sellaite (MgF2), ε_[100] = -4.5%, uniaxial
functional: WC
volume: 11.0 Å^3/atom
experiment: unstrained MgF2 (P42/mnm): volume 10.73 Å³/atom (diffraction)

CrFeO3 in R3c
functional: PET-OMat-S (machine-learned potential)
volume: 10.4 Å^3/atom

Hg2PI in R3m, no. 160, ε_[11-20] = -2.4%, uniaxial
functional: PBE+D3(BJ)
volume: 31.5 Å^3/atom

HfGe3O8 in P-42m, no. 111
functional: SevenNet-l3i5 (machine-learned potential)
volume: 10.4 Å^3/atom

ZnIn2Se4 in I-4
functional: DFT-PBE
volume: 28.1 Å^3/atom
experiment: volume 26.60 Å³/atom (diffraction)

NbSn2 in Fddd, no. 70
functional: DFT-PBEsol
volume: 22.0 Å^3/atom
experiment: volume 22.19 Å³/atom (diffraction)

GeSiN2O in P2_1, no. 4, +1.5% (100) biaxial strain
functional: DFT-PBE
volume: 13.5 Å^3/atom

La2WS6 in R-3, no. 148, at a pressure of 1.5 GPa
functional: DFT-PBE
volume: 21.8 Å^3/atom

HgPBr in Cm
functional: PBE+D3(BJ)
volume: 28.5 Å^3/atom

Ba2OS in R-3m
functional: DFT-PBEsol
volume: 25.6 Å^3/atom

Li3Ag in Fm-3m, no. 225
functional: DFT-PBEsol
volume: 16.2 Å^3/atom

NaScNi4Si2 in P-6m2, no. 187
functional: DFT-PBEsol
volume: 15.0 Å^3/atom

LiHF2 in R-3m, no. 166
functional: RPBE
volume: 9.7 Å^3/atom

Na3PAs2I2 in Fmm2, no. 42
functional: DFT-PBEsol
volume: 31.9 Å^3/atom

ZrCl4 in P2/c, no. 13
functional: PBE+D3(BJ)
remark: doubtful
volume: 27.6 Å^3/atom
experiment: volume 27.82 Å³/atom (diffraction)

MgTlGe in P6_3mc, no. 186
functional: PW91
volume: 26.4 Å^3/atom